Calculated properties

Crystal; Symmetry; Case; Method; Volume [Å³/atom]; expt.
2H-aluminum monophosphide; -; ε_[112̄0] = +3%, uniaxial; PET-OMat-S (machine-learned potential); 21.2; -
BaSrPbSnO₆; I4̄, no. 82; -; GGA-PBE; 15.0; -
spinel cobalt rhodium oxide; -; -; PET-OMat-S (machine-learned potential); 11.3; -
Mg3ZnO4; Pm-3m; +2% biaxial strain in the (001) plane; GGA-PBE; 10.0; -
Gd2HgSi3; P6/mmm; -; PBE+U; 21.1; -
cuprous tetrachloroaluminate; Cmmm, no. 65; P = 6 GPa; GGA-PBEsol; 17.9; CuAlCl4 (Pna21) at ambient pressure: volume = 25.06 Å³/atom (293 K, diffraction)
pretulite (scandium(III) phosphate); -; ε_[110] = +1.5%, uniaxial; GGA-PBEsol; 10.5; unstrained ScPO4 (I41/amd): volume = 10.50 Å³/atom (diffraction)
Sc₂InGaO₆; R3, no. 146; ordered, space group R3, 46% unlike pairs; MACE-MPA-0 (machine-learned potential); 11.8; -
In₂PAs; P4̄m2, no. 115; -; PBE+D3; 27.4; -
MgZnO₂; Cm, no. 8; -; MACE-MPA-0+D3(BJ) (machine-learned potential); 12.0; -
Cd2WMoO8; P2; -1.2% uniaxial strain along [001]; PBE+rVV10L; 12.8; -
Ti₃NiSi₄; Pm, no. 6; ε_[001] = +0.75%, uniaxial; LDA; 13.5; -